First-principles data

With HSEsol, we obtain for KAcSiS4 (Ama2, No. 40) a calculated smallest direct gap of 4.13 eV and a D_calc of 3.95 g/cm3.
Calculations on Tl2CoBr4 (P2_1/m, No. 11) with r2SCAN+U+rVV10 yield a calculated smallest direct gap of 2.91 eV.
With DFT (PBE), we obtain for potassium hexafluoroniobate (Fm-3m, No. 225) a calculated smallest direct gap of 5.62 eV.
Calculations on lanthanum nickel manganite (I4/m, No. 87) with r2SCAN+U yield a calculated smallest direct gap of 2.35 eV.
Calculations on zinc blende cobalt(II) selenide with HSE06 hybrid DFT yield a calculated smallest direct gap of 2.80 eV.
With HSE06 hybrid DFT, we obtain for NaLi3Te2 (Pmn2_1, No. 31) a calculated smallest direct gap of 3.35 eV.
With HSE06 hybrid DFT, we obtain for Sb2O3 (Iba2) a calculated smallest direct gap of 3.18 eV and a calculated band gap with SOC of 2.94 eV. When Sb2O3 (Fd-3m) is measured, the optical gap is 4.0 eV (roughly, for indirect transitions, at an unstated temperature, by optical measurements). When Sb2O3 (Pccn) is measured, the optical gap is 3.32 eV (taking the transition as direct, at an unstated temperature, by diffuse reflectance, on a powder).
Calculations on chlorotrifluoromethane (Cmc2_1, No. 36) with HSE06 hybrid DFT yield a calculated smallest direct gap of 8.44 eV, a D_calc of 1.48 g/cm3 and a formation energy with respect to competing phases of 21 meV/atom.